DFT results

MoSSe [P-6m2] (+2% biaxial strain in the (0001) plane) was studied in HSE06@PBE, where its theoretical lowest direct bandgap equals 1.224 eV.
Within r2SCAN meta-GGA, LaTaO4 [Cmmm] is found to have a theoretical lowest direct bandgap of 3.243 eV.
Within DFT (PBEsol), a sheet of HfNI is found to have a theoretical lowest direct bandgap of 2.131 eV.
Ca2ZrTiO6 [Fm-3m] was studied in GW (G0W0 from PBE), where its theoretical lowest direct bandgap equals 4.009 eV.
A two-dimensional (2D) nanosheet of LaYGeI2 (-1.5% biaxial strain in its plane) was studied in r2SCAN meta-GGA, where its theoretical lowest direct bandgap equals 0.667 eV.
Within DFT (PBEsol), Ga2AlBN4 [Pm] is found to have a theoretical lowest direct bandgap of 2.484 eV.
When BiI3 (R-3) is measured, the smallest direct gap is 1.96 eV (single crystal, spectroscopic ellipsometry). rhombohedral BiI3 was studied in HSE06@PBE, where its theoretical lowest direct bandgap equals 2.986 eV.
Within DFT (PBEsol), Cd2HgS3 [I-4m2] (-1% biaxial strain in the (001) plane) is found to have a theoretical lowest direct bandgap of 0.421 eV.
Experimentally, InSe (rhombohedral, R3m) has a smallest direct gap of 1.35 eV. Within GW (G0W0 from PBE), monoclinic InSe is found to have a theoretical lowest direct bandgap of 1.904 eV.
KMnAs [P4/nmm] was studied in r2SCAN meta-GGA, where its theoretical lowest direct bandgap equals 1.248 eV.
As measured, unstrained AlP (F-43m) has a smallest direct gap of 3.6 eV (298 K). cubic AlP (-2.4% biaxial strain in the (110) plane) was studied in GW (G0W0 from PBE), where its theoretical lowest direct bandgap equals 4.018 eV.
As measured, Cu2O (cuprite, Pn-3m) at ambient pressure has a band gap of 2.0 eV. cuprite (Cu2O) (at 3 GPa) was studied in GW (G0W0 from PBEsol), where its theoretical lowest direct bandgap equals 1.222 eV.
AgBiO2 [P4mm] (at 4.5 GPa) was studied in r2SCAN meta-GGA, where its theoretical lowest direct bandgap equals 0.887 eV.
Within HSE06@PBE, InZnSiN3 [Cc] (+1.2% biaxial strain in the (001) plane) is found to have a theoretical lowest direct bandgap of 3.145 eV.
In the lab, SrTiO3 (perovskite, Pm-3m) shows a smallest direct gap of 3.75 eV (ellipsometry). SrTiO3 [P4mm] was studied in GW (G0W0 from PBE), where its theoretical lowest direct bandgap equals 3.811 eV.
A two-dimensional (2D) nanosheet of HfSn3S8 (+2% biaxial strain in its plane) was studied in DFT (PBEsol), where its theoretical lowest direct bandgap equals 0.936 eV.